DFT results

rock-salt CdTe by LDA → volume 25.8 Å³ per atom; vs observed: CdTe (F-43m): volume 34.01 Å³/atom (diffraction)
ordered Ge0.5Sn2.5N4 (space group I-4, #82) by r2SCAN → volume 14.3 Å³ per atom
ordered Sn0.2Ge0.1Si0.7 (space group Imm2, #44) by MS2 → volume 22.9 Å³ per atom
alpha-Co by MEAM (force field) → volume 11.1 Å³ per atom; vs observed: volume 11.07 Å³/atom (diffraction)
Zn2Ga2Se5 (zinc gallium selenide) (space group P-3m1, #164) by LDA → volume 19.3 Å³ per atom
Cu2InAlSe4 (copper indium aluminum selenide) (space group P-3m1, #164) by SevenNet-l3i5 (machine-learned potential) → volume 24.8 Å³ per atom
CdZn2Se3 (cadmium zinc selenide) (space group P3m1, #156) by r2SCAN+D3(BJ) → volume 24.1 Å³ per atom
Al3P2As (space group Cm, #8) by GFN1-xTB (tight binding) → volume 21.4 Å³ per atom
Gd3Mn6Co5B4 (gadolinium manganese cobalt boride) (space group P6/mmm, #191) by PBE+U → volume 12.6 Å³ per atom
Zr2TiSiO8 (space group I-4m2), +2% biaxial strain in the (001) plane by MACE-MPA-0 (machine-learned potential) → volume 12.4 Å³ per atom
ordered AlP0.25As0.75 (space group Pmm2, #25), ε_biax = +3% in the (001) plane by PBE → volume 23.5 Å³ per atom
Na5VF9 (sodium vanadium fluoride) (space group Pmc2_1, #26) by PBE+U → volume 13.8 Å³ per atom
RbLaTiO4 (rubidium lanthanum titanium oxide) (space group I4mm, #107) by r2SCAN → volume 16.5 Å³ per atom
perovskite Ti3AlN, +1.5% axial strain in the [110] direction by PBE → volume 14.1 Å³ per atom
Zr4CAs4 (space group I4/mmm, #139) by PBEsol → volume 25.8 Å³ per atom
wurtzite InAs by LDA → volume 27.6 Å³ per atom; vs observed: InAs (F-43m): volume 27.79 Å³/atom (diffraction)
Cr3Te4 (space group C2/m) by PBE → volume 24.7 Å³ per atom
intermetallic NiAgCu2 (space group P4/mmm, #123) by EAM (force field) → volume 13.3 Å³ per atom
Ga2AlPAs2 (space group Cm, #8) by vdW-DF-cx → volume 22.6 Å³ per atom
MgBi2TiO6 (magnesium bismuth titanium oxide) (space group R3, #146) by PET-OMat-S (machine-learned potential) → volume 13.0 Å³ per atom
β-Ga2O3 (space group C2/m), +1.5% biaxial strain in the (001) plane by MACE-MPA-0+D3(BJ) (machine-learned potential) → volume 11.0 Å³ per atom; vs observed: unstrained Ga2O3 (C2/m): volume 10.44 Å³/atom (273 K, diffraction)
Pb2ZrTiO6 (lead zirconium titanium oxide) (space group R3m, #160) by PBEsol → volume 13.3 Å³ per atom
LiLa2FeO6 (lithium lanthanum iron oxide) (space group R-3, #148), ε_biax = -2.4% in the (0001) plane by PBEsol → volume 10.6 Å³ per atom
thortveitite-type In2Si2O7, ε_biax = +1.5% in the (100) plane by PBE+D3(BJ) → volume 12.5 Å³ per atom; vs observed: unstrained In2Si2O7 (C2/m): volume 11.89 Å³/atom (300 K, diffraction)